Simulation summary

We ran r2SCAN meta-GGA on dolomite-type Mg0.5Cd0.5CO3 [R-3, #148] and found that its me* is 0.89 m_e.
When cubic rubidium gold nickel fluoride (Rb2AuNiF6) [Fm-3m, #225] (lattice fixed to that of Rb2AgNiF6) is calculated with r2SCAN meta-GGA, the net spin moment is 0.10 μ_B/atom.
When W2MoS4Te2 [Cm] (+2% uniaxial strain along [010], other dimensions held) is calculated with rev-vdW-DF2, the harmonic average of the effective mass of holes over crystal directions is 0.855 m_e, the strain energy per atom is 4.454 meV atom⁻¹ and the σ (uniaxial, tension positive) is 3.562 GPa.
We ran r²SCANh on tetragonal ordered Mg0.25Zn0.75Te [P-4m2, #115] and found that its calculated energy gap is 2.60 eV. Experiment gives Mg0.25Zn0.75Te (alloy, F-43m) a band gap of 2.4 eV (UV-vis-NIR transmittance).
We ran DFT (PBEsol) on hexagonal Co3Ni intermetallic [P-6m2, #187] (4 GPa) (remark: doubtful: differences from other cells or methods may come from unequal k-meshes, smearings or other settings) and found that its spin-orbit-induced magnetic anisotropy energy (positive for an easy axis) is 0.009 meV atom⁻¹ and its Ku is 0.134 MJ/m³.
When SnIBr2 [C2/m] (-3% biaxial strain in the (001) plane) is calculated with HSE06+D3, the volume is 44.6 Å³/atom.
When tetragonal Bi2Na2O2SSe [P4mm, #99] is calculated with rev-vdW-DF2, the E_f is -1.04 eV/atom.
When tetragonal Ti5Mn4Cu intermetallic [P4/mmm, #123] is calculated with MACE-MPA-0 (machine-learned potential), the lowest ω_opt(Γ) (< 0 if imaginary) is 59.00 cm^-1.
When Mg3Zn3S5Se [P1] is calculated with HSE06 hybrid DFT, the calculated minimum direct band gap is 3.761 eV.
We ran r2SCAN meta-GGA on cubic chromium indium silicide (Cr6InSi) [Pm-3, #200] (+2% biaxial strain parallel to (001)) (remark: doubtful) and found that its strain energy per atom is 10.68 meV atom⁻¹.
When tetragonal CuAl8 intermetallic [I4/mmm, #139] is calculated with HSE06 hybrid DFT, the electronic DOS in a window of about ±0.2 eV centered on the Fermi energy is 0.286 states/eV per atom.
We ran r2SCAN meta-GGA on rhombohedral scandium indium sulfide (ScIn3S6) [R-3, #148] (+0.5% biaxial strain parallel to (10-10)) (remark: doubtful) and found that its harmonic average of the effective mass of holes over crystal directions is 0.931 m_e.
When orthorhombic TiCuAg3Al intermetallic [Amm2, #38] is calculated with DFT (PBEsol), the electronic DOS in a window of about ±0.2 eV centered on the Fermi energy is 0.362 states/eV per atom.
We ran r2SCAN meta-GGA on hexagonal tantalum gallium silicide (Ta2GaSi) [P6_3/mmc, #194] and found that its volume is 17.4 Å³/atom.
When cubic HfZrRuCo intermetallic [F-43m, #216] is calculated with r²SCAN+rVV10, the electronic DOS in a window of about ±0.2 eV centered on the Fermi energy is 0.410 states/eV per atom, the average Fermi velocity is 4.538 10⁵ m/s, the spin polarization near EF is 56.15 % and the largest local spin magnetic moment μ_spin is 1.435 μB.
When monoclinic ordered BeGeP1.5Sb0.5 [C2, #5] (lattice fixed to that of Be2Ge2P3As) is calculated with DFT-LDA (remark: doubtful: the gap is so narrow that the bands may be crossed or inverted), the calculated minimum direct band gap is 0.545 eV.
We ran vdW-DF-C09 on monoclinic AsGeLa4Se2 [P2/m, #10] and found that its electronic DOS in a window of about ±0.2 eV centered on the Fermi energy is 0.294 states/eV per atom.
When AuCuBi2O2Se2 [P-4m2] is calculated with DFT (PBEsol) (remark: doubtful: the gap is so narrow that the bands may be crossed or inverted), the calculated minimum direct band gap is 0.346 eV.
When cubic barium strontium iridium oxide (Ba2SrIrO6) [Fm-3m, #225] is calculated with GAM, the calculated energy gap is 0.20 eV.
When tetragonal sodium uranium oxide (Na4UO5) [I4/m, #87] (+1.5% uniaxial deformation along [001]) is calculated with r2SCAN meta-GGA, the strain energy per atom is 1.324 meV atom⁻¹ and the σ (uniaxial, tension positive) is 2.172 GPa.
When Mn2FeNi6 [C2/m] is calculated with SevenNet-0 (machine-learned potential), the bulk modulus is 151 GPa.
We ran DFT (PBEsol) on tetragonal Mg4GaPb intermetallic [P4/mmm, #123] and found that its volume is 24.4 Å³/atom.
We ran PET-OMat-S (machine-learned potential) on rhombohedral calcium platinum aluminum germanide (CaPtAl4Ge2) [R-3m, #166] and found that its E_f is -0.60 eV/atom.
When rhombohedral FePt (iron platinum) [R-3m, #166] is calculated with DFT-LDA, the volume is 13.1 Å³/atom. As measured, FePt (P4/mmm) has a volume of 13.80 Å³/atom (diffraction).